Simulation summary

compound, space group, system, theory, result, experiment
antifluorite potassium monoxide, No. 225, "gap: G0W0, wavelength: 589, thickness: 500", "r²SCAN with independent particles and G0W0's gap, at long wavelengths", static refractive index in the independent-particle approximation 1.66; static birefringence Δn (IPA) 0.000, -
NbAu2, No. 191, -, "phonons alone in PBEsol, at 300 K", electron mean free path λ (300 K) 11.6 nm, -
K8Sb2S9, No. 164, -, r2SCAN, calculated Eg 1.54 eV, -
K2LuSbSe4, P2/m, -, r²SCAN+rVV10, magnetization M 0.00 μB/atom, -
AlSn2TaO6, R3, -, HSE06, ΔEf -2.31 eV atom⁻¹, -
karrooite (magnesium dititanate), -, -, r²SCAN+rVV10, ΔEf -3.32 eV atom⁻¹, "formation enthalpy = -2509 kJ/mol (298 K, NIST-JANAF thermochemical tables)"
La3PSe3, Pm-3m, -, r²SCAN+rVV10, mass density 5.18 g/cm³; decomposition energy ΔEd (compound minus competing phases) 151 meV atom⁻¹; cohesive energy Ec 5.53 eV atom⁻¹, -
BiSn3Se4Br, Cm, -, HSE06, calculated direct gap Eg^dir 0.82 eV, -